DFT results

| Formula | Symmetry | Case | Functional | Result | experiment |
|---|---|---|---|---|---|
| tetragonal ordered In$_{0.5}$Ga$_{0.25}$Al$_{0.25}$Sb | P$\bar{4}$m2, tetragonal | substitutional Mg impurity at the Ga site, 1 in 4 | GGA-PBEsol | substitutional energy 0.11 eV | - |
| rhombohedral dicalcium nitride(10$\bar{1}$1) surface | R$\bar{3}$m, rhombohedral | 9.1 Å film | GGA-PBEsol | γ$_{surf}$ 0.70 J m-2 | - |
| H2FeO2 | - | Co substituting for Fe in a sheet, 1 in 7 | r²SCAN | unit-cell parameter a 3.188 Å; height difference Δz between the highest and lowest atoms 4.035 Å; ⟨d$_{NN}$⟩ (dopant site, 6-fold coordination) 2.128 Å | - |
| trigonal CaCd$_{2}$As$_{2}$ | P$\bar{3}$m1, trigonal | - | GGA-PBE | V/N 24.8 Å^3/atom | volume 23.99 Å³/atom (diffraction) |